{"formula": "MgNb2O6", "sg": "P42/mnm", "xc": "PBEsol", "static permittivity": 56.9, "measured": "MgNb2O6 (Pbcn): static permittivity = 21 (ceramic, 298 K)"}
{"formula": "ordered Ga0.5Al0.5N", "sg": "P3m1", "case": "+1% strain applied along the [0001] axis", "xc": "PBEsol", "remark": "without LO-TO splitting", "top optical phonon [cm-1]": 759}
{"formula": "ordered Ta0.25Nb0.75N", "sg": "C2", "case": "44% unlike-species pairs, C2 ordering", "xc": "PBEsol", "energy of formation [eV/atom]": -1.38}
{"formula": "CdTe", "xc": "Stillinger-Weber (force field)", "volume [Å³/atom]": 34.0, "measured": "volume = 34.01 Å³/atom (diffraction)"}
{"formula": "AsSbSe2Te", "case": "sheet", "xc": "PBE+D3", "electron affinity [eV]": 4.68}
{"formula": "Hf2ZrNbO8", "sg": "R3m", "xc": "SevenNet-0 (machine-learned potential)", "elastic constant C44 [GPa]": 135.0, "Poisson's ratio (Hill average)": 0.319, "longitudinal speed of sound in a polycrystal [km/s]": 6.556, "transverse speed of sound in a polycrystal [km/s]": 3.378, "elastic Debye temperature [K]": 507.4}
{"formula": "GaYN2", "sg": "P3m1", "xc": "PET-OMAD-S (machine-learned potential)", "energy of formation [eV/atom]": -0.95}
{"formula": "Mg2GeSiN4", "sg": "Pc", "case": "+1.5% strain applied along the [001] axis", "xc": "PBE", "longest distance from Ge to its first shell of neighbours [Å]": 1.884, "mean transverse strain [%]": -0.384}
{"formula": "zinc blende InN", "xc": "PBEsol", "bulk modulus [GPa]": 137, "measured": "InN (wurtzite, P63mc): bulk modulus = 125.5 GPa (fitted with unusually high pressure derivative 12.7, angle-dispersive X-ray diffraction)"}
{"formula": "beta-GaS", "case": "+1.5% strain applied along the [1-100] axis", "xc": "PBE+D3(BJ)", "remark": "without LO-TO splitting", "top optical phonon [cm-1]": 356, "measured": "unstrained GaS (β, P63/mmc): highest zone-centre phonon = 360.6 cm⁻¹ (single crystal, 298 K, A1g, highest Raman-active mode, Raman scattering)"}
{"formula": "Tl2LiInCl6", "sg": "P-3m1", "xc": "MACE-MPA-0 (machine-learned potential)", "remark": "without LO-TO splitting", "top optical phonon [cm-1]": 294}
{"formula": "A15 Ti3Sb", "case": "-1% strain applied along the [110] axis", "xc": "PET-OMAD-S (machine-learned potential)", "volume [Å³/atom]": 17.0, "measured": "unstrained Ti3Sb (Pm-3n): volume = 17.76 Å³/atom (diffraction)"}
{"formula": "GeTe", "case": "nanosheet, +1% in-plane biaxial strain", "xc": "rSCAN", "ionization energy [eV]": 4.54}
{"formula": "LaNdH6", "sg": "R-3m", "case": "+1.5% biaxial strain in (0001), no Poisson relaxation", "xc": "LDA", "net moment [μB/atom]": 0.39}
{"formula": "Zn4S3Se", "sg": "P3m1", "case": "+1.5% biaxial strain in the (0001) plane, other dimensions held", "xc": "PET-OMAD-S (machine-learned potential)", "energy relative to the unstrained cell [meV/atom]": 4.691, "mean in-plane stress, positive in tension [GPa]": 2.429}
{"formula": "KSnH3", "sg": "Pm-3m", "xc": "PET-OMat-S (machine-learned potential)", "lowest optical phonon at the zone centre (negative if imaginary) [cm⁻¹]": -1061}
{"formula": "W2Mo2S5Se3", "sg": "P3m1", "xc": "PET-MAD-S 1.6+D3(BJ) (machine-learned potential)", "volume [Å³/atom]": 18.9}
{"formula": "Mg2ZnO3", "sg": "P-3m1", "case": "ε_biax = -0.5% in the (11-20) plane", "xc": "optB88-vdW", "mean electron mass [m_e]": 0.30}
{"formula": "WMoS2Se2", "sg": "P-6m2", "case": "ε_biax = +1.5% in the (0001) plane", "xc": "PET-OMAD-S+D3(BJ) (machine-learned potential)", "volume [Å³/atom]": 17.9}
{"formula": "InBPAs", "sg": "R3m", "case": "at 2.5 GPa", "xc": "PBE", "density [g/cm³]": 5.435, "mean distance to the nearest neighbour [Å]": 2.151, "shortest distance from B to its first shell of neighbours [Å]": 1.909, "longest distance from B to its first shell of neighbours [Å]": 2.102, "change in volume [%]": -9.656}
{"formula": "PbCdSb4O12", "sg": "P-31m", "xc": "PBEsol", "mean electron mass [m_e]": 0.32}
{"formula": "ErFe9Si4", "sg": "I4/mcm", "xc": "PBE", "energy of formation [eV/atom]": -0.39}
{"formula": "beta-CaGe2", "xc": "MACE-MPA-0 (machine-learned potential)", "shear modulus (Hill average) [GPa]": 32.62, "Young's modulus (Hill average) [GPa]": 81.74, "elastic constant C11 [GPa]": 96.94, "elastic constant C12 [GPa]": 29.02, "elastic constant C13 [GPa]": 37.75, "elastic constant C33 [GPa]": 93.37}
{"formula": "PtPdGeSi", "sg": "P21/m", "case": "+1% biaxial strain in the (100) plane, other dimensions held", "xc": "r2SCAN", "calculated band gap [eV]": 0.00}